Computed values

crystal, symmetry, system, theory, remark, result, measured
BeHgZn2S4, I-42m, -, r2SCAN+D3(BJ), -, formation energy from the elements -0.89 eV per atom, -
YCu3Ge, P4mm, -, DFT-r2SCAN, -, formation energy from the elements -0.35 eV per atom, -
Mg2SiS4, Fd-3m, -, r2SCAN+D3(BJ), -, average volume per atom 18.5 Å³/atom, -
LiBiOSe, P4/nmm, -, r2SCAN+D3(BJ), doubtful, hole effective mass m_h* harmonically averaged over directions 0.779 m₀, -
Cu2InGaS4, I-4, shear strain of +5.4% between the [001] and [110] directions, WC, -, computed E_gap 0.47 eV, -
InGa4AlAs6, P3m1, -, DFT-r2SCAN, -, hole effective mass m_h* harmonically averaged over directions 0.190 m₀, -
ZB GaAs, -, [111] axis strained uniaxially by +1.2%, N12-SX, -, average volume per atom 23.2 Å³/atom, unstrained GaAs (F-43m): volume 22.59 Å³/atom (diffraction)
Sn2SeS3, R-3m, -, mBEEF, -, formation energy from the elements -0.40 eV per atom, -
ScCoPtAg, Pmmm, -, DFT-r2SCAN, -, N(E) within ~0.4 eV of E_F 0.518 states/eV per atom; spin polarisation of the electronic states near the Fermi level -44.70 %; highest Γ-point phonon frequency of the simulation cell 256.5 cm^-1; maximum local spin moment 1.621 Bohr magnetons, -
MgO, P4_2/mnm, -, r2SCAN+D3(BJ), -, computed E_gap 4.22 eV, MgO (Fm-3m): band gap 8.0 eV (probably optical gap)
InAl4P3As2, I-4m2, -, DFT-r2SCAN, -, computed minimum direct energy gap 1.584 eV, -
KH3N3C3O3Cl, R3m, -, DFT-r2SCAN, -, formation energy from the elements -0.89 eV per atom, -
Au5BiF8, C2/m, -, DFT-r2SCAN, -, average volume per atom 16.3 Å³/atom, -
CaY2InO, P4/mmm, -, DFT-PBEsol, without LO-TO splitting, ω_max(Γ) 380 cm^-1, -
SrZnInSi2, Imm2, -, rSCAN, -, average volume per atom 21.5 Å³/atom, -
MgCuSn, F-43m, -, DFT-r2SCAN, -, N(E) within ~0.4 eV of E_F 0.345 states/eV per atom, -
CaP, P-6m2, -, OFR2, -, average volume per atom 23.6 Å³/atom, -
YHfNbO6, P-31c, -, vdW-DF3-opt1, -, elastic stiffness c33 168.3 GPa; elastic stiffness c44 81.42 GPa; VRH Poisson's ratio 0.296; aggregate compressional wave velocity V_P 6.332 km/s; transverse sound velocity v_t of the polycrystalline aggregate 3.407 km/s; Θ_D (elastic) 481.4 K, -
HfTi2GeO8, Imm2, -, BEEF-vdW, -, formation energy from the elements -2.79 eV per atom, -
CsIrS2, R-3m, -, DFT-r2SCAN, -, computed minimum direct energy gap 1.669 eV, -
Ga3AlN4, Amm2, [001] axis strained uniaxially by +3%, PET-OMat-S (machine-learned potential), -, strain-induced change in total energy 5.892 meV atom⁻¹; uniaxial stress (tension positive) 5.694 GPa, -
MgAgBi, P4/nmm, -, PET-MAD-S 1.6 (machine-learned potential), -, bulk modulus B 50 GPa, -
double perovskite Ba2HoSbO6, -, -, PET-OMat-S (machine-learned potential), not the ground state, average volume per atom 15.4 Å³/atom, -
CSe2, Cmce, pressure: 1.5 GPa, HSE06+D3, without LO-TO splitting, ω_max(Γ) 1333 cm^-1, -